Simulation summary

GGA-PBEsol gives the (100) surface of CuBiS2 [Pnma] (12.3 Å film) an ionization potential (IP) of 4.54 eV.

HSE06@PBE predicts that a (100) film of ZrO2 (about 10 Å thick, with S for the outermost O) has a calculated Eg of 2.51 eV.

GGA-PBEsol gives a neutral Ge vacancy in V6GaGe [Pm-3] (32-atom cell) a near-Fermi-level density of states (DOS, window half-width ≈ 0.4 eV) of 1.411 states/eV per atom, a net spin magnetization integrated over the cell of 0.000 μB and a largest atomic spin magnetic moment of 0.000 μB.

GGA-PBEsol predicts that yttrium orthoniobate (100) [P21] (5.1 Å film) has an ionization potential (IP) of 6.78 eV.

r²SCAN+D3(BJ)-ATM gives V substituting for Hf (next to 4 S and 2 Se) in Hf3ZrS5Se3 [Cm] (1 in 6) a net spin magnetization integrated over the cell of 1 μB and a largest atomic spin magnetic moment of 1.271 μB.

GGA-PBEsol gives a (0001) film of gallium sesquioxide (about 9 Å thick, with Sc for the outermost Ga) an ionization potential (IP) of 3.90 eV.

DFT-LDA gives wurtzite magnesium telluride (10-10) (12.0 Å film) (remark: doubtful: it includes the strain energy of another functional's geometry) a surface formation energy of 0.38 J/m^2.

PBE+D3(BJ) predicts that a sheet of VPt2Se6 (vanadium platinum selenide) [C2/m] (2 layers) (remark: doubtful: the cells may differ in a second way, such as a distortion that only some of them made, so their differences needn't come from the stated change) has a largest atomic spin magnetic moment of 1.191 μB.

r²SCAN gives monoclinic hafnium(IV) oxide (010) [P21/c] (5.2 Å film) a mean nearest-neighbour (NN) spacing of 1.962 Å, a film thickness (nucleus to nucleus) of 4.116 Å and a minimum distance between any two atoms of 1.914 Å.

r²SCAN predicts that a neutral missing magnesium atom in pyrite-type magnesium dioxide (24-atom cell, Mg-rich) has an energy of formation of 8.93 eV.

HSEsol gives arsenic at the carbon position (site 4 of 6) in TiSiC2 [P3m1] (1 in 18) (remark: doubtful) a net spin magnetization integrated over the cell of 0.500 μB and a largest atomic spin magnetic moment of 0.105 μB.

rSCAN predicts that chlorine at the oxygen position (site 4 of 4) in HfSnSi2O8 [Cmm2] (1 in 16) has a calculated widest gap in the density of states around EF of 1.062 eV and a calculated electronic gap between occupied and empty levels of 0.000 eV.

GGA-PBEsol predicts that a neutral missing antimony atom (site 4 of 5) in Al6Sb5As [Pm] (24-atom cell, from the pure elements) has an energy of formation of 3.13 eV.

DFT-LDA gives the (010) face of ZrTiSi2 (zirconium titanium silicide) [P21/m] (3.7 Å film) a work function Φ of 4.26 eV.

r²SCAN gives ferroelectric lithium metaniobate (11-20) [R3c] (10.3 Å film) a mean nearest-neighbour (NN) spacing of 1.874 Å, a film thickness (nucleus to nucleus) of 9.621 Å and a minimum distance between any two atoms of 1.760 Å.

PBE+D3(BJ) gives a sheet of vanadium(IV) fluoride [P21/c] (1 layer) a formation energy of -2.68 eV/atom.

PET-MAD-S 1.6+D3(BJ) (machine-learned potential) predicts that the (11-20) surface of CdZnS2 [R3m] (11.8 Å film) has a surface formation energy of 0.56 J/m^2.

r²SCAN+rVV10 predicts that C49 zirconium disilicide (001) (9.1 Å film) (remark: doubtful: it includes the strain energy of another functional's geometry) has a surface formation energy of 1.78 J/m^2.

PW91 gives ZrSnSi2SO7 [Cm] (remark: doubtful: it includes the strain energy of another functional's geometry) an alloy formation enthalpy from the Cm parent compounds Zr2Si2SO7 and Sn2Si2SO7 of -28.70 meV/atom.

optB88-vdW predicts that the (010) surface of Hf2NiCu [Amm2] (9.7 Å film) has a work function Φ of 3.90 eV.

GFN1-xTB (tight binding) gives neutral antisite sulfur on the selenium sublattice (site 1 of 4) in WSSe [Cm] (24-atom cell) a calculated widest gap in the density of states around EF of 1.524 eV and a calculated electronic gap between occupied and empty levels of 1.524 eV. Experimentally, WSSe (P3m1) has an optical gap of 1.89 eV (film, 1 layer, 4 K, reflectance contrast and photoluminescence).

PBE+D3(BJ) gives arsenic at the sulfur position (next to 3 W) in MoWS4 (molybdenum tungsten sulfide) [P-6m2] (1 in 16) a unit-cell parameter a of 3.168 Å, a lattice parameter c of 11.95 Å, an avg. dopant–NN distance (3 neighbors) of 2.534 Å and a change in average atomic volume of -0.221 %.

optB86b-vdW gives orthorhombic molybdenum digermanide (001) (8.5 Å film) a work function Φ of 4.19 eV.

GGA-PBE predicts that a (110) film of NiAl (about 8 Å thick, with Cu for the outermost Al) has a near-Fermi-level density of states (DOS, window half-width ≈ 0.2 eV) of 0.521 states/eV per atom.